We ran LDA on CuIn₄ (space group Ccce) (remark: doubtful: it includes the strain energy of another functional's geometry) and found that its energy of formation is 0.0 eV per atom. We ran PBE on N-site C (site 1 of 3) in ordered Hf₀.₄Zr₀.₆N (space group C2/m) (10% C substitution) and found that its lattice constant a is 10.79 Å, its lattice constant b is 3.236 Å, its lattice constant c is 7.944 Å, its mean distance from the doped site to its 6 nearest neighbours is 2.272 Å and its change in volume per atom is 0.798 %. We ran PBE+D2 on the (110) B2 CoAl surface (18.1 Å thick film) and found that its density of states within about 0.2 eV of the Fermi level is 0.470 states/eV per atom. We ran PBE+D4 on ordered In₀.₅Al₁.₅O₃ (space group R3) and found that its computed widest gap near the Fermi level is 3.731 eV and its computed gap between filled and empty levels is 3.731 eV. When In-site Cd (4-fold site) in KAu₄In₆ (space group P-6m2) (16.7% Cd substitution) is calculated with r2SCAN, the lattice constant a is 8.160 Å, the lattice constant c is 4.447 Å, the mean distance from the doped site to its 4 nearest neighbours is 2.908 Å and the change in volume per atom is -0.391 %. When a neutral Te-on-Bi antisite (site 1 of 3) in BiSbTe₂ (space group P3m1) (supercell of 36 atoms) is calculated with PBE+D3(BJ) (remark: doubtful), the net spin moment of the cell is 0.194 μB and the largest spin moment on one atom is 0.023 μB. When the (010) marcasite FeTe₂ surface (space group Pnnm) (15.6 Å thick film) is calculated with LDA (remark: doubtful), the density of states within about 0.2 eV of the Fermi level is 0.758 states/eV per atom. When Pt₂NiTe₃ (space group C2/m) is calculated with PBEsol, the density of states within about 0.4 eV of the Fermi level is 0.504 states/eV per atom. When the (001) orthorhombic CaCl₂ surface (space group Pnnm) (4.1 Å thick film) is calculated with PBEsol, the computed band gap is 5.6 eV. Experiment gives bulk CaCl2 (Pnnm) a band gap of 10.5 eV (single crystal, XPS and quantum yield). We ran SevenNet-0 (machine-learned potential) on ordered LiTa₀.₅Nb₀.₅O₃ (space group R3) and found that its volume is 11 Å³ per atom. We ran PET-OMat-S (machine-learned potential) on BaAg2TiS4 (space group I222) and found that its shear modulus (Hill average) is 14.26 GPa, its Young's modulus (Hill average) is 37.74 GPa, its Poisson's ratio (Hill average) is 0.323, its longitudinal speed of sound in a polycrystal is 3.501 km/s, its transverse speed of sound in a polycrystal is 1.791 km/s and its elastic Debye temperature is 205.1 K. When a neutral Ga vacancy defect in GaBP₂ (space group R3m) (28-atom supercell, referenced to the pure elements) is calculated with LDA (remark: doubtful: it includes the strain energy of another functional's geometry), the defect formation energy is 2.0 eV. When a neutral Al-on-P antisite in In₂AlPAs₂ (space group Cm) (supercell of 36 atoms) is calculated with PBE (remark: doubtful), the net spin moment of the cell is 0.245 μB and the largest spin moment on one atom is 0.017 μB. When Hf₂ZrS₄Se₂ (space group Cm) is calculated with PBE+D3(BJ), the volume is 23 Å³ per atom. We ran optB86b-vdW on a sheet of 3R-MoSSe (space group R3m) (1 layer) (remark: doubtful) and found that its electron affinity is 3.8 eV. We ran HSE06@PBE on the (11-20) wurtzite LiCl surface (13.7 Å thick film) and found that its computed smallest direct gap is 7.114 eV. In the lab, bulk LiCl (Fm-3m) shows a band gap of 9.4 eV.